We ran hybrid DFT (HSE06) on CrLiRbO4 [P63] and found that its electronic permittivity is 2.63, its refractive index is 1.62, its birefringence is 0.003, its reflectance below the gap is 0.056 and its electronic polarisability is 9.62 Å³ per formula unit.

We ran r2SCAN and r2SCAN+rVV10 on AlGaBaSe4 [P4/nbm] and found that its electronic permittivity is 5.18, its ionic permittivity is 3.40, its refractive index is 2.28, its birefringence is 0.197, its reflectance below the gap is 0.152 and its electronic polarisability is 27.8 Å³ per formula unit.

We ran DFT (r2SCAN) on ScHo3O6 [R-3] and found that its electronic permittivity is 3.87, its ionic permittivity is 8.80, its refractive index is 1.97, its birefringence is 0.020, its reflectance below the gap is 0.106 and its electronic polarisability is 16.1 Å³ per formula unit.

When β-silicon nitride [P63/m] is calculated with DFT (r2SCAN), the electronic permittivity is 4.00, the ionic permittivity is 3.70, the refractive index is 2.00, the birefringence is 0.021, the reflectance below the gap is 0.111 and the electronic polarisability is 8.69 Å³ per formula unit. In the lab, Si3N4 (P63/m) shows an electronic permittivity of 4 and a refractive index of 2.02 (β, single crystal, at 589 nm, in the basal plane, immersion).

We ran hybrid DFT (HSE06) on CoCs2S2 [Ibam] and found that its electronic permittivity is 4.01, its refractive index is 2.00, its birefringence is 0.223, its reflectance below the gap is 0.111 and its electronic polarisability is 18.3 Å³ per formula unit.

We ran DFT (r2SCAN) on Ag2BeSnS4 [I-4] and found that its electronic permittivity is 6.66, its ionic permittivity is 2.87, its refractive index is 2.58, its birefringence is 0.035, its reflectance below the gap is 0.195 and its electronic polarisability is 26.5 Å³ per formula unit.

When GaLiAs2O7 [C2] is calculated with hybrid DFT (HSE06), the electronic permittivity is 3.12, the refractive index is 1.77, the birefringence is 0.017, the reflectance below the gap is 0.077 and the electronic polarisability is 12.3 Å³ per formula unit.

When InYSe2 [R-3m] is calculated with hybrid DFT (HSE06), the electronic permittivity is 8.15, the refractive index is 2.85, the birefringence is 0.221, the reflectance below the gap is 0.231 and the electronic polarisability is 18.8 Å³ per formula unit.

We ran r2SCAN and r2SCAN+rVV10 on CuYTe2 [P3m1] and found that its electronic permittivity is 10.8, its ionic permittivity is 5.80, its refractive index is 3.28, its birefringence is 0.028, its reflectance below the gap is 0.284 and its electronic polarisability is 20.3 Å³ per formula unit.

We ran r2SCAN+U and HSE06 on CoNiGeO4 [Imma] and found that its electronic permittivity is 4.10, its ionic permittivity is 4.88, its refractive index is 2.03, its birefringence is 0.009, its reflectance below the gap is 0.115 and its electronic polarisability is 8.64 Å³ per formula unit.

We ran hybrid DFT (HSE06) on Sn2HfF8 [C2/m] and found that its electronic permittivity is 2.67, its refractive index is 1.64, its birefringence is 0.048, its reflectance below the gap is 0.058 and its electronic polarisability is 15.7 Å³ per formula unit.

We ran hybrid DFT (HSE06) on DyNbO4 [I41/a] and found that its electronic permittivity is 4.19, its refractive index is 2.05, its birefringence is 0.058, its reflectance below the gap is 0.118 and its electronic polarisability is 9.09 Å³ per formula unit.

When In2Se5 [Cc] is calculated with hybrid DFT (HSE06), the electronic permittivity is 7.24, the refractive index is 2.69, the birefringence is 0.120, the reflectance below the gap is 0.210 and the electronic polarisability is 31.3 Å³ per formula unit.

When MgBiO3 [P21/c] is calculated with hybrid DFT (HSE06), the electronic permittivity is 5.21, the refractive index is 2.28, the birefringence is 0.160, the reflectance below the gap is 0.153 and the electronic polarisability is 8.92 Å³ per formula unit.

When CaMg3O4 [Cmmm] is calculated with DFT (r2SCAN), the electronic permittivity is 3.24, the ionic permittivity is 9.82, the refractive index is 1.80, the birefringence is 0.002, the reflectance below the gap is 0.082 and the electronic polarisability is 8.53 Å³ per formula unit.

We ran r2SCAN and r2SCAN+rVV10 on CaSb4Te7 [P-3m1] and found that its electronic permittivity is 24.7, its ionic permittivity is 70.7, its refractive index is 4.97, its birefringence is 1.399, its reflectance below the gap is 0.442 and its electronic polarisability is 83.6 Å³ per formula unit.